Crystal	Symmetry	Functional	Volume [Å³/atom]	observed
Sc2HfAu6	No. 139	GGA-PBEsol	17.9	-
K4Mg3ZnAs4	No. 111	r²SCAN	25.9	-
Li2ZrS3	No. 12	r²SCAN	18.0	-
Nb2Se9	P-1	r2SCAN+rVV10	26.0	-
Li2Ca3Sc4O8	No. 164	r²SCAN	11.4	-
YTaFe2Ru2Sn2	No. 115	r²SCAN	16.7	-
AgCd2GaSe2S2	No. 8	r2SCAN+rVV10	24.6	-
Ba5Sb3	P63/mcm	r2SCAN+rVV10	42.5	-
AlTiBO5	No. 58	r2SCAN+U	10.3	-
HgSb2	No. 33	r²SCAN	35.8	-
β-arsenic tritelluride	-	rev-vdW-DF2	28.2	As2Te3 (C2/m): volume = 28.35 Å³/atom (300 K, diffraction)
Ga2Al2SnO8	No. 12	r²SCAN	10.9	-
Cd4Se3S	No. 31	r²SCAN	27.9	-
BeGa2SnN4	No. 121	r2SCAN+rVV10	11.1	-
HgSbP	No. 156	r2SCAN+rVV10	23.9	-
Ru2B3	P63/mmc	r²SCAN	9.4	volume = 9.36 Å³/atom (diffraction)
LaSb	P-6m2	r²SCAN	36.0	LaSb (Fm-3m): volume = 33.93 Å³/atom (diffraction)
PtSiS	Pbca	r2SCAN+rVV10	16.4	-
(OF2)(PF5)	P21	r2SCAN+rVV10	13.2	-
Nd2O2(SO4)	No. 15	r2SCAN+rVV10	12.9	Nd2O2(SO4) (I222): volume = 12.90 Å³/atom (300 K, diffraction)
In3SnSi4O14	No. 3	r²SCAN	12.1	-
BaPb3Fe2Nb2O12	P42nm	r²SCAN	13.6	-
NaTaWSi4O14	Pc	r²SCAN	14.0	-
Hf2ZrB2C2	No. 160	r²SCAN	11.6	-